Th₂RuHgPb₂ intermetallic [P6₃mc] was studied in r2SCAN meta-GGA, where its cell volume per atom equals 27.8 Å^3/atom.
Within r2SCAN meta-GGA, PtZnPb intermetallic [Pnma] is found to have a cell volume per atom of 19.3 Å^3/atom.
LiSn₂P₂ (lithium tin phosphide) [R3̄m] was studied in rev-vdW-DF2, where its cell volume per atom equals 22.7 Å^3/atom.
Within r2SCAN+rVV10, GaOF [Pmmn] is found to have a cell volume per atom of 10.6 Å^3/atom.
Ti₈Co₁₆Ga₃Ge₄C₂ [R3̄m] was studied in r2SCAN meta-GGA, where its cell volume per atom equals 11.8 Å^3/atom.
Within DFT (PBE), C14 CeOs₂ is found to have a cell volume per atom of 18.5 Å^3/atom.
BiOF [P63mc] was studied in r2SCAN meta-GGA, where its cell volume per atom equals 14.1 Å^3/atom. Experiment gives BiOF (P4/nmm) a volume of 14.66 Å³/atom (diffraction).
DyRh₄In₃ intermetallic [I4/mmm] was studied in r2SCAN meta-GGA, where its cell volume per atom equals 17.1 Å^3/atom.
ThMnCoP₂ (thorium manganese cobalt phosphide) [I4/mmm] was studied in r2SCAN meta-GGA, where its cell volume per atom equals 16.0 Å^3/atom.
Within r2SCAN meta-GGA, RbLuCdF₆ (rubidium lutetium cadmium fluoride) [Imma] is found to have a cell volume per atom of 20.5 Å^3/atom.
Within r2SCAN meta-GGA, ScMnRh₄Sb₂ (scandium manganese rhodium antimonide) [R3̄m] is found to have a cell volume per atom of 16.1 Å^3/atom.
Within r2SCAN meta-GGA, Nb6AuCd [R-3m] (no spin) is found to have a cell volume per atom of 18.0 Å^3/atom.